DFT results

Crystal & Symmetry & System & experiment & Theory & Remark & Result \\
\hline
B20 CoSi & P213 & (001) surface, 4.4 Å film & CoSi (P213): work function = 4.87 eV (polycrystal) & DFT (r2SCAN) & - & workfunction 4.69 eV \\
θ-Al$_2$Cu & I4/mcm & neutral Cu vacancy, 24 atoms per supercell & - & DFT-LDA & - & DOS near E$_F$ (about ±0.4 eV) 0.356 states/eV per atom \\
MgZnSe2 & R3m & (11-20) surface, 16.6 Å film & - & DFT (PBEsol) & - & electron affinity (EA) 4.09 eV \\
In4NP2Sb & P-4m2 & As substituting for P, 1 in 8 & - & WC & doubtful: it includes the strain energy of another functional's geometry & substitution energy 0.03 eV \\
trigonal CGeSiSn & P3m1 & - & - & DFT (PBEsol) & - & unit cell dimension a 3.705 Å; lattice constant c 6.173 Å; crystallographic density D$_x$ 5.237 g/cm^3; average distance from each atom to its closest neighbor 2.100 Å; smallest interatomic separation 1.906 Å \\
trigonal GaGe$_2$SbTe$_5$ & P3m1 & - & - & r²SCAN+rVV10 & - & DOS near E$_F$ (about ±0.4 eV) 0.273 states/eV per atom \\
orthorhombic O$_4$TiV & Cmmm & (010) surface plane, thickness t = 13.2 Å & - & vdW-DF2 & doubtful: it includes the strain energy of another functional's geometry & surface energy per unit area 0.42 J/m2 \\
trigonal HfTe$_2$ (hafnium(IV) telluride) & P$\bar{3}$m1 & Ti on the Hf site, 1 of 9 replaced & - & DFT-LDA & - & DOS near E$_F$ (about ±0.4 eV) 0.326 states/eV per atom \\
trigonal GaN$_3$Sc$_2$ & P$\bar{3}$m1 & (10$\bar{1}$0) surface plane, thickness t = 5.5 Å & - & PW91 & doubtful: it includes the strain energy of another functional's geometry & surface energy per unit area 1.99 J/m2 \\
orthorhombic CMo$_2$Si & Pmn2$_1$ & - & - & SevenNet-0 (machine-learned potential) & - & G$_H$ 46.99 GPa; polycrystalline Young's modulus (Hill) 131.1 GPa; polycrystalline Poisson's ratio ν (Hill average) 0.395; longitudinal sound speed in the polycrystalline material 6.021 km/s; transverse wave speed c$_T$ in a polycrystalline solid 2.511 km/s; elastic Debye temperature θ$_D$ 360.4 K \\
M'-type lutetium orthotantalate & - & (010) surface plane, thickness t = 5.4 Å & - & DFT (PBE) & - & electron affinity (EA) 3.09 eV \\
orthorhombic GeSi$_3$ & Cmcm & P on the Si site (next to 2 Ge and 2 Si), dopant: P, 16.7% & - & PW91 & - & calculated HOMO-LUMO energy gap ΔE$_{HL}$ 0.000 eV \\
monoclinic Al$_2$GaLi$_3$O$_6$ & C2/m & (100) surface plane, thickness t = 4.3 Å & - & DFT-LDA & - & calculated lowest direct bandgap 2.322 eV \\
tetragonal Mo$_2$W & I4/mmm & - & - & PET-OMAD-S (machine-learned potential) & - & volume 15.5 Å3/atom \\
tetragonal GeSiW & I4mm & (100) surface plane, thickness t = 4.9 Å & - & optB86b-vdW & - & workfunction 4.94 eV \\
C (carbon) & - & substitutional Si dopant in a sheet, dopant: Si, 3.12% & - & DFT (PBE) & - & vertical distance between the top and bottom atoms 1.308 Å; average distance from the dopant site to its 3 nearest neighbors 1.769 Å; relative variation of the area per atom 1.470 % \\
monoclinic indium(II) selenide & - & two-dimensional structure, number of layers: 2 & InSe (R3m): band gap = 1.47 eV (nanostructure, 5 layers, 300 K, Photoluminescence) & HSE06@PBE & - & calculated band gap 2.10 eV \\
B2 TiZn & - & (110) surface plane, thickness t = 10.9 Å & - & DFT (PBEsol) & - & average distance from each atom to its closest neighbor 2.683 Å; vertical distance between the film's topmost and bottommost nuclei 8.800 Å; smallest interatomic separation 2.683 Å \\
ZrTi3O8 & Pm & neutral O vacancy (site 2 of 8), 24-atom cell, from the pure elements & - & MACE-MPA-0 (machine-learned potential) & doubtful & E$_{form}$ 5.93 eV \\
RuIr & R-3m & neutral Ru-on-Ir antisite, 32-atom cell & - & DFT (PBE) & - & average outward displacement of the defect's nearest neighbors -0.009 Å; largest host-atom relaxation distance 0.009 Å \\
B8 magnesium telluride & - & (10$\bar{1}$0) surface plane, thickness t = 14.7 Å & - & AM05 & - & electron affinity (EA) 4.30 eV \\
cubic CsF$_6$KMg$_2$ & Fm$\bar{3}$m & - & - & PW91 & - & conduction-band effective mass 0.48 mₑ \\
BAs & P3m1 & - & BAs (F-43m): volume = 13.63 Å³/atom (diffraction) & rev-vdW-DF2 & - & volume 18.3 Å3/atom \\
NbWSi4 & C2/m & - & - & DFT (PBE) & - & unit cell dimension a 8.674 Å; length of lattice vector b 3.259 Å; lattice constant c 6.518 Å; crystallographic density D$_x$ 7.562 g/cm^3; average distance from each atom to its closest neighbor 2.654 Å; lattice angle β of the conventional cell 112.0 ° \\
hexagonal Fe$_2$O$_9$Se$_3$ & P6$_3$/m & neutral antisite Fe on the Se sublattice, 28 atoms per supercell & - & BLYP & not the ground state & total spin magnetic moment of the cell 22 μ_B; maximum site-projected spin moment 3.886 μ_B \\
rhombohedral Ge$_5$N$_8$Si & R$\bar{3}$m & Al on the Ge site (4-fold site), 1 of 10 replaced & - & SCAN & - & calculated largest spacing between adjacent energy levels near the Fermi level 2.648 eV; calculated HOMO-LUMO energy gap ΔE$_{HL}$ 0.000 eV \\
monoclinic InBr$_3$ (indium tribromide) & C2/m & - & volume = 30.33 Å³/atom (diffraction) & PET-OMat-S+D3(BJ) (machine-learned potential) & - & volume 31.5 Å3/atom \\
HfZrTiN3 & Imm2 & (010) surface, 8.9 Å film & - & DFT (PBEsol) & - & workfunction 2.40 eV \\
trigonal Ge$_2$Sc$_2$Te$_5$ & P$\bar{3}$m1 & Sb on the Te site (next to 3 Ge and 3 Sc), dopant: Sb, 5% & - & r²SCAN+rVV10 & - & unit cell dimension a 4.152 Å; lattice constant c 17.13 Å; average distance from the dopant site to its 6 nearest neighbors 2.938 Å; change in average atomic volume -0.672 % \\
ZrMoN2 & P-6m2 & (11-20) surface, 9.0 Å film & - & DFT (PBE) & - & workfunction 3.71 eV \\
RbBr & Pm-3m & (110) surface, 11.2 Å film & - & RPBE & - & electron affinity (EA) 1.25 eV \\
α-TiNBr & Pmmn & sheet, 1 layer & - & DFT-LDA & - & calculated band gap 0.46 eV \\